Bi substituting for Zn in ZnSeO3 (Pnma) (1 in 8) was studied in PBEsol+D3(BJ), where its net spin magnetisation per cell equals 0.998 μB and its largest local magnetic moment (spin contribution) equals 0.353 μB.

Within HSE, Mg3Ru2PtSn3 (10-10) (P-62m) (6.5 Å film) is found to have a workfunction of 4.3 eV.

A neutral Si-site vacancy (9-fold site) in Zr3Ru2Si4 (C2/m) (27-atom cell) was studied in r²SCAN, where its D(E) averaged from about 0.4 eV below to about 0.4 eV above EF equals 0.504 states/eV per atom.

Within GGA-PBEsol, TiNbSb (I4mm) is found to have a volume of 18 A^3/atom.

The (101) surface of Ag3Cu7 (P4/mmm) (8.4 Å film) was studied in GGA-PBEsol, where its computed electronic band gap equals 0.0 eV.

Within SCAN+rVV10, Ge8SnSe7 (P1) (far pair) (remark: doubtful: it includes the strain energy of another functional's geometry) is found to have a pair interaction energy E_int (negative values indicate attraction) of -0.239 eV.

Ag2SO3 (001) (P21/c) (14.1 Å film) was studied in r²SCAN, where its computed electronic band gap equals 2.7 eV. Experimentally, bulk Ag2SO3 (P21/c) has an optical gap of 3.31 eV (powder, UV-vis diffuse reflectance).

FeB (Pnma) was studied in GGA-PBEsol, where its lattice parameter a equals 5.319 Å, its unit-cell edge length b equals 2.939 Å, its unit-cell parameter c equals 3.958 Å, its theoretical density equals 7.155 g/cm^3, its average nearest-neighbour interatomic distance equals 1.955 Å and its mean interatomic distance between iron and its 7 nearest neighbouring atoms equals 2.120 Å. When FeB (Pnma) is measured, a = 5.505 Å (powder XRD, on the paper's own axes) and the density is 6.75 g/cm³.